compound & space group & system & functional & remark & heat of formation [eV atom⁻¹] & lab value \\
\hline
KCdSb & #129 & - & PBEsol & - & -0.4 & - \\
Al$_2$NP & #156 & - & LDA & doubtful: it includes the strain energy of another functional's geometry & -0.8 & - \\
MoPtNi & #44 & - & PBE & doubtful: it includes the strain energy of another functional's geometry & -0.2 & - \\
Ba3Sr & Fm-3m & - & rSCAN & doubtful: it includes the strain energy of another functional's geometry & 0.0 & - \\
B27 titanium monosilicide & - & - & rVV10 & doubtful: it includes the strain energy of another functional's geometry & -0.7 & formation enthalpy = -39.2 kcal/mol (298 K) \\
Al5InP6 & Cm & - & PET-OMAD-S+D3(BJ) (machine-learned potential) & - & -0.4 & - \\
LaB$_5$C & #99 & - & PBE & - & -0.3 & - \\
ZrHf$_2$CN$_2$ & #5 & - & MACE-MPA-0 (machine-learned potential) & - & -1.6 & - \\
SrZrIn$_6$ & #123 & - & r²SCAN & - & -0.3 & - \\
anti-rutile dititanium nitride & - & - & r²SCAN & - & -1.5 & formation enthalpy = -397.4 kJ/mol (handbook value quoted as experimental) \\
1T-SnSSe & - & 2D form, 1 layer & rev-vdW-DF2 & - & -0.3 & - \\
AlB$_3$N$_3$P & #8 & - & PBEsol & - & -0.7 & - \\